First-principles data

Task: estimate the LDA result for CuAu-ordered AlGaAs2 (P-4m2, No. 115) (+1% uniaxial strain along [001]) (remark: doubtful).
Answer: static relative permittivity 13.4

Task: estimate the SCAN result for indium(III) arsenide (InAs) (P4/mmm, No. 123) (on the lattice of InSb).
Answer: D(E) averaged from about 0.2 eV below to about 0.2 eV above EF 0.514 states/eV per atom

Q: What does PET-OMAD-S (machine-learned potential) give for WV2TaCN3 (P3m1, No. 156)?
A: The min. optical phonon freq. at Γ (imag. as negative) is 92.57 cm⁻¹.

Task: estimate the PBE result for PdTiSi2 (P2_1/m, No. 11).
Answer: unit-cell edge length a 4.914 Å, b 3.544 Å, lattice parameter c 6.981 Å, D_calc 5.761 g/cm^3, mean nearest-neighbour distance 2.439 Å and interaxial angle β in the conventional cell 93.69 °

Task: estimate the PBEsol result for ZnGeCSe (I2_12_12_1, No. 24).
Answer: formation enthalpy 0.22 eV/atom

Q: What does PBEsol give for ScGaCu2O4 (P-3m1, No. 164)?
A: The static relative permittivity is 12.0.

Q: What does MACE-MPA-0 (machine-learned potential) give for SnSi4Ge5 (R3m, No. 160) (+2% biaxial strain in the (0001) plane, other dimensions held)?
A: The elastic strain energy is 8.730 meV/atom and the average in-plane normal stress (+ tensile, − compressive) is 2.874 GPa.

Task: estimate the PBE result for Al3GaAu2 (Pmmm, No. 47).
Answer: formation enthalpy -0.12 eV/atom

Q: What does PBE give for NiPd (P-3m1, No. 164) (-3% biaxial strain in the (0001) plane)?
A: The D(E) averaged from about 0.2 eV below to about 0.2 eV above EF is 1.790 states/eV per atom, the ⟨vF⟩ is 2.386 10⁵ m/s, the spin polarization ratio near the Fermi energy is -70.45 % and the largest atomic spin magnetic moment is 0.801 μB.

Task: estimate the r²SCAN result for zinc-blende InP (F-43m).
Answer: average electron effective mass 0.07 m₀
In experiments on InP (F-43m), the electron mass is 0.0795 m_e (cubic, Gamma valley, low temperature).

Q: What does r²SCAN give for BiAgLi2 (F-43m, No. 216)?
A: The formation enthalpy is -0.39 eV/atom.

Task: estimate the WC result for SnSi5 (P3m1).
Answer: average volume per atom 22.3 Å³/atom

Q: What does PBE+D3(BJ) give for MoSnSe4 (P-3m1, No. 164)?
A: The D(E) averaged from about 0.4 eV below to about 0.4 eV above EF is 0.281 states/eV per atom.

Task: estimate the GFN1-xTB (tight binding) result for elemental silicon (Si) (remark: without LO-TO splitting).
Answer: maximum zone-center phonon frequency (no LO-TO splitting) 440 cm⁻¹
Experimentally, it has a highest zone-centre phonon of 523 cm⁻¹ (298 K, Raman scattering).

Task: estimate the MACE-MPA-0 (machine-learned potential) result for a freestanding sheet of MoTaTe4.
Answer: mean in-plane stiffness (2D Young's modulus) 62.29 N/m

Q: What does PET-OMat-S (machine-learned potential) give for SnCo3PtS2 (R-3m, No. 166)?
A: The min. optical phonon freq. at Γ (imag. as negative) is -48.72 cm⁻¹.

Task: estimate the PBE+D3(BJ) result for 1T-hafnium(IV) selenide (P-3m1, No. 164).
Answer: D_calc 7.692 g/cm^3, mean nearest-neighbour distance 2.666 Å, unit-cell edge length a 3.713 Å, lattice parameter c 6.082 Å and mean distance d_avg of the 6 nearest atoms from the Hf site 2.666 Å
Experimentally, HfSe2 (P-3m1) has a density of 7.46 g/cm³ and a = 3.748 Å (CdI2 type).

Task: estimate the EAM (force field) result for Cu2AgNi (I-4m2, No. 119) (+2.4% uniaxial strain along [110], other dimensions held).
Answer: elastic strain energy 3.525 meV/atom and σ (uniaxial, tension positive) 3.435 GPa

Q: What does r²SCAN give for WSnS4 (Imma, No. 74)?
A: The D(E) averaged from about 0.4 eV below to about 0.4 eV above EF is 0.353 states/eV per atom.

Q: What does PBE give for AlIrRuTi (P4mm, No. 99)?
A: The average volume per atom is 14.2 Å³/atom.

Q: What does PBEsol give for AgLiCl2 (R-3m, No. 166) (-0.8% uniaxial strain along [1-100])?
A: The average transverse strain is 0.284 %.

Q: What does revPBE give for β-Si3N4 (P63/m) (started as P63/m) (remark: doubtful: it includes the strain energy of another functional's geometry)?
A: The formation enthalpy is -0.85 eV/atom.
In the lab, it shows a formation enthalpy of -828 kJ/mol (powder, 298.15 K, fluorine combustion calorimetry).

Q: What does PBE+U give for Cr2Cd4O7 (P6_3/mmc, No. 194)?
A: The formation enthalpy is -1.58 eV/atom.

Task: estimate the LDA result for Cu2YKO4 (Amm2, No. 38) (remark: doubtful).
Answer: largest atomic spin magnetic moment 0.445 μB

Task: estimate the MACE-MPA-0 (machine-learned potential) result for strontium orthovanadate (Sr3V2O8) (R-3m, No. 166) (+2.4% uniaxial strain along [0001], other dimensions held).
Answer: elastic strain energy 4.606 meV/atom and σ (uniaxial, tension positive) 3.995 GPa

Task: estimate the r2SCAN+rVV10 result for In2SeS (Pm, No. 6) (Pm order with 61% unlike pairs) (remark: doubtful: it includes the strain energy of another functional's geometry).
Answer: energy difference ΔE with respect to the Pm arrangement having 50% dissimilar-atom pairs -1.371 meV/atom

Task: estimate the PBEsol result for Ti2ZrO6 (C2, No. 5) (+0.75% biaxial strain in the (100) plane).
Answer: average volume per atom 21.3 Å³/atom

Task: estimate the PBEsol result for AgInTe2 (R-3m).
Answer: B0 62 GPa
In experiments on AgInTe2 (chalcopyrite, I-42d), the bulk modulus is 29.6 GPa.

Q: What does PET-OMAD-S (machine-learned potential) give for MoHfN2 (P-6m2, No. 187) (-4.5% biaxial strain in the (0001) plane)?
A: The average volume per atom is 11.5 Å³/atom.

Q: What does SevenNet-l3i5 (machine-learned potential) give for WZn6TeN8 (Pm, No. 6)?
A: The average volume per atom is 12.8 Å³/atom.

Task: estimate the PET-MAD-S 1.6 (machine-learned potential) result for Ga3PAsSb (Imm2, No. 44).
Answer: Debye characteristic temperature from elastic data 321.2 K

Q: What does rigid-ion Morse (force field) give for Zn3MgO4 (Pm, No. 6) (at 6 GPa)?
A: The average volume per atom is 11.3 Å³/atom.